Calculations on BaCaNiF7 (P21/c) with r²SCAN+U yield a volume of 14 Å³/atom.

Calculations on KEuBr3 (R-3, no. 148) with r²SCAN+rVV10 yield a volume of 38 Å³/atom.

Calculations on V12Zn3Si (Pmmm) with r²SCAN yield a volume of 13 Å³/atom.

Calculations on TbNiGa2 (Cmcm) with r²SCAN yield a volume of 17 Å³/atom.

Calculations on Cs2NaMn(CN)6 (P21/c) with r²SCAN yield a volume of 20 Å³/atom.

Calculations on osmium tetrachloride (Cmmm, no. 65) with r²SCAN+rVV10 yield a volume of 23 Å³/atom.

With r²SCAN, we obtain for V2W2Mo3 (C2/m, no. 12) a volume of 15 Å³/atom.

With r²SCAN+U, we obtain for Fe10O11 (P-1, no. 2) a volume of 10 Å³/atom.

In the lab, C14H14O2S2 (P-1) shows a volume of 10.43 Å³/atom (298 K, diffraction). With r²SCAN+rVV10, we obtain for C14H14O2S2 (P-1, no. 2) a volume of 10 Å³/atom.

Calculations on Au8Zn2Sb (C2/m) with r²SCAN yield a volume of 18 Å³/atom.

With r²SCAN, we obtain for SrIr2GeAs (I4mm, no. 107) a volume of 20 Å³/atom.

Calculations on Rb2Al2Si3S10 (Fdd2) with r²SCAN+rVV10 yield a volume of 25 Å³/atom.

With r²SCAN+U, we obtain for Ac3Zn2CoO9 (P-3m1, no. 164) a volume of 12 Å³/atom.

Calculations on Cr4MnAl (P4/mmm, no. 123) with r²SCAN yield a volume of 14 Å³/atom.

With r²SCAN, we obtain for Ca2Ir5InSi2 (P4/mbm, no. 127) a volume of 17 Å³/atom.

Calculations on Mn2RhCu (Pmm2, no. 25) with r²SCAN yield a volume of 13 Å³/atom.